DFT results

Formula & Space group & Case & experimental value & Method & Remark & Calculated band gap [eV] \\
\hline
Al1 Ga9 In2 S9 Se3 & P31m & - & - & PBE+D3(BJ) & - & 1.29 \\
Si3 Sn1 & P3m1 & (11-20) facet, 4.0 Å thick hydrogen-passivated film & - & HSEsol & - & 3.41 \\
diamond (C) & - & (110) facet, 13.8 Å thick hydrogen-passivated film & bulk C (diamond, Fd-3m): band gap = 5.5 eV & HSE06@PBE & - & 2.72 \\
S2 Sn1 & I-42d & (110) facet, 8.1 Å thick & bulk S2 Sn1 (P-3m1): band gap = 2.17 eV & DFT-PBEsol & - & 1.62 \\
Hf4S5Se3 & Cm & - & - & HSE06@PBE & - & 1.60 \\
Bi1 Li2 Nb1 O6 & R-3 & (11-20) facet, 10.3 Å thick & - & HSE06@PBE & - & 2.53 \\
TiO2(B) & C2/m & (001) surface, 12.7 Å film & TiO2 (TiO2 (B), C2/m): band gap = 3.0 eV (n-type) & LAK & - & 3.03 \\
Co2PtPd & Pmmm & - & - & DFT-PBEsol & - & 0.00 \\
Al1 As1 & - & (110) facet, 4.1 Å thick & bulk Al1 As1 (F-43m): band gap = 2.16 eV (approximate) & DFT-PBE & - & 1.92 \\
rhombohedral perovskite LaAlO$_3$ & - & - & band gap = 5.6 eV (single crystal, optical measurement) & PBE+D3 & - & 4.00 \\
CdZnCl4 & - & sheet & - & WC & - & 4.06 \\
Ge8 Li3 N12 Na1 & Cm & - & - & PBEsol0 & - & 4.86 \\
stishovite (SiO$_2$) & - & (001) facet, 6.7 Å thick & bulk SiO2 (P42/mnm): optical gap = 8.75 eV (single crystal, 290 K, optical absorption threshold) & DFT-PBE & - & 2.36 \\
CaCd2P2 & P-3m1 & - & band gap = 1.58 eV (powder, photoluminescence) & PBE0@PBE & - & 2.20 \\
InGa4Sb5 & R3m & (11-20) surface, 6.6 Å film & - & DFT-PBE & doubtful: so small a gap may close between the k-points & 0.03 \\
Mo & - & (111)-oriented film, thickness ~13 Å, Au replacing the outermost Mo atoms & - & DFT-PBE & - & 0.00 \\
As1 P1 Se10 Ti2 Tl2 & Cm & - & - & r2SCAN+rVV10 & - & 0.74 \\
As1 Ga2 P1 & R3m & - & As1 Ga2 P1 (alloy, F-43m): band gap = 2.0 eV (300 K) & HSE06+D3(BJ)-ATM & - & 1.96 \\
InGa2PAs2 & I-4m2 & - & - & DFT-PBEsol & - & 0.35 \\
Bi1 Sb1 Te3 & R3m & ultrathin sheet, layer count 1 & - & DFT-HSE06 & - & 1.22 \\
Al1 Sb2 Sc1 & R3m & (11-20) facet, 4.5 Å thick & - & DFT-HSE06 & doubtful: the cells may differ in a second way, such as a distortion that only some of them made, so their differences needn't come from the stated change & 1.61 \\
Cd3 S2 Se1 & P3m1 & (11-20) facet, 8.5 Å thick & - & DFT-r2SCAN & - & 1.95 \\
xenotime YPO$_4$ & - & (110) facet, 12.2 Å thick & bulk YPO4 (I41/amd): optical gap = 8.55 eV (powder, 7 K, exciton peak in VUV luminescence excitation spectrum) & PBE0 & - & 7.23 \\
Ag2 As2 Ba1 & I4/mmm & - & - & RPBE+D3 & - & 0.00 \\